r²SCANh run on zinc molybdate (ZnMoO₄) (P2/c, #13) finished: atomic volume = 10.8 Å³ per atom [experiment: ZnMoO4 (P-1): volume 14.27 Å³/atom (diffraction)]
r²SCAN run on (100) BaMg₃GeN₄ surface (Cm, #8) (remark: may be polar) finished: surface energy = 1.10 J/m2